Simulation summary

Formula  Symmetry  System  Functional  Result  observed
fergusonite NbLaO4  -  under uniaxial strain of -0.8% in the [001] direction  r2SCAN meta-GGA  lattice constant a 7.353 Å; lattice constant b 11.56 Å; lattice constant c 5.196 Å; density 5.878 g/cm³; mean distance to the nearest neighbour 1.973 Å; shortest distance from Nb to its first shell of neighbours 1.852 Å  NbLaO4 (C2/c): a = 7.358, b = 11.538, c = 5.213 Å (single crystal, single-crystal X-ray diffraction, on the paper's own axes); unstrained NbLaO4 (monoclinic, C2/c): density 5.906 g/cm³ (powder, X-ray density, XRD unit cell)
ScMnAsO  P4/nmm  -  r2SCAN meta-GGA  lattice constant a 3.809 Å; lattice constant c 8.499 Å; density 5.141 g/cm³; mean distance to the nearest neighbour 2.303 Å; shortest distance from As to its first shell of neighbours 2.488 Å; longest distance from As to its first shell of neighbours 2.488 Å  -
Sb3AsS2Se4  Cm  -  r2SCAN+D3(BJ)  lattice constant a 19.16 Å; lattice constant b 3.905 Å; lattice constant c 6.872 Å; density 5.336 g/cm³; mean distance to the nearest neighbour 2.642 Å; β of the conventional cell 96.94 °  -
zircon-type VLuO4  -  under uniaxial strain of +2.4% in the [001] direction  r2SCAN meta-GGA  lattice constant a 6.968 Å; lattice constant c 6.364 Å; density 6.231 g/cm³; mean distance to the nearest neighbour 1.797 Å; shortest distance from O to its first shell of neighbours 1.710 Å; longest distance from O to its first shell of neighbours 1.710 Å  VLuO4 (zircon-type, I41/amd): density 6.266 g/cm³ (single crystal, 296 K, X-ray density, single-crystal X-ray diffraction); unstrained VLuO4 (I41/amd): a = 7.024, c = 6.229 Å (single crystal, 296 K, single-crystal XRD)